## orthorhombic Ge2SSe (space group Pmn21), biaxially strained by -1.2% in the (010) plane
rev-vdW-DF2 results
mean atomic volume: 21.9 Å3/atom

## trigonal As2BiGa2In (space group P3m1)
WC results
mean atomic volume: 28.0 Å3/atom

## trigonal Mo2Se3Te (space group P-3m1), ordered P-3m1 structure with 24% unlike-atom pairs
PBE+D3(BJ) results
mean atomic volume: 20.7 Å3/atom

## trigonal Bi2Cu2Zr (space group P-3m1)
PBEsol results
mean atomic volume: 22.8 Å3/atom

## rocksalt yttrium arsenide
PBEsol results
mean atomic volume: 23.8 Å3/atom
experimental value: volume = 24.21 Å³/atom (diffraction)

## cubic strontium titanate (space group Pm-3m), +0.8% uniaxial strain parallel to [111]
PBE+U results
mean atomic volume: 12.5 Å3/atom
experimental value: unstrained SrTiO3 (Pm-3m): volume = 11.85 Å³/atom (diffraction)

## tetragonal BaHfO6Ti2 (space group P4/mmm)
PET-OMat-S (machine-learned potential) results
mean atomic volume: 12.2 Å3/atom

## hexagonal PdPtSi (space group P-62m), biaxially strained by -0.5% in the (0001) plane
SevenNet-l3i5 (machine-learned potential) results
mean atomic volume: 14.7 Å3/atom

## cubic HfO2 (space group Fm-3m)
PBEsol results
mean atomic volume: 10.7 Å3/atom
experimental value: volume = 11.15 Å³/atom (diffraction)

## tetragonal O6SnSr2Zr (space group I4/m)
optB88-vdW results
mean atomic volume: 14.0 Å3/atom

## rhombohedral Al2O3 (alumina) (space group R3m), +1.2% uniaxial strain parallel to [0001]
PBE+D4 results
mean atomic volume: 9.2 Å3/atom
experimental value: unstrained Al2O3 (R-3c): volume = 8.49 Å³/atom (298 K, diffraction)

## monoclinic Br3Cs4Sb3 (space group Cm)
PET-OMAD-S (machine-learned potential) results
mean atomic volume: 44.7 Å3/atom